DFT results

Bi₃In₅ (I4/mcm) (uniaxial strain ε = -1.5% along [110]) was studied in SevenNet-0 (machine-learned potential), where its volume equals 29.9 Å³ per atom.

GaInO₃ (I4/mcm) (at 2.5 gigapascals) was studied in DFT (PBEsol), where its mean electron effective mass equals 0.15 electron masses.

Co2PtSi6 (I4/mmm) was studied in SevenNet-0 (machine-learned potential), where its elastic constant C44 equals 9.68 GPa.

Within DFT (PBEsol), HfAl (P4/mmm) is found to have an elastic constant C13 of 84.18 GPa, an elastic constant C33 of 162.3 GPa, an elastic constant C44 of 103.0 GPa, a Poisson's ratio (Hill average) of 0.262, a longitudinal speed of sound in a polycrystal of 4.679 km/s and a transverse speed of sound in a polycrystal of 2.658 km/s.

Within DFT (PBEsol), CuPt₇ (Fm-3m) is found to have a density of states within about 0.2 eV of the Fermi level of 1.173 states/eV per atom.

Within SevenNet-0 (machine-learned potential), NiPtRu₂Si₄ (Pm) is found to have a formation energy of -0.63 eV per atom.

Within PBE+D3(BJ), chalcopyrite copper aluminum disulfide is found to have a hole mass (harmonic mean over directions) of 0.715 m_e. Measurements on CuAlS2 (I-42d) find a hole mass of 1.1 m_e (single crystal, heavy holes, topmost valence band V1, from exciton translation mass 1.0-1.3, exciton reflectivity analysis).

A free-standing 2D crystal of molybdenum disulfide (uniaxial strain of +0.5% parallel to the shortest primitive vector) was studied in DFT (PBE), where its lowest optical phonon at the zone centre (negative if imaginary) equals 275.6 cm⁻¹.

Within r2SCAN meta-GGA, cubic Laves phase Pt₂Y is found to have a bulk modulus of 173 GPa.

Within DFT-LDA, Os (P63/mmc) is found to have a density of states within about 0.2 eV of the Fermi level of 0.560 states/eV per atom and a mean Fermi velocity of 8.189 10⁵ m/s.

Within HSE06 hybrid DFT, a sheet of MoSeTe (remark: doubtful) is found to have an electron affinity of 3.98 eV.

zirconium silicate (I-4m2) was studied in MACE-MPA-0+D3(BJ) (machine-learned potential), where its volume equals 11.6 Å³ per atom. When ZrSiO4 (I41/amd) is measured, the volume is 10.95 Å³/atom (diffraction).